Benchmark for DyPtGe (Pnma)

Volume: calculated: r²SCAN 19.24 Å³/atom; GGA-PBE 19.62 Å³/atom | experiment: 19.21 Å³/atom (diffraction)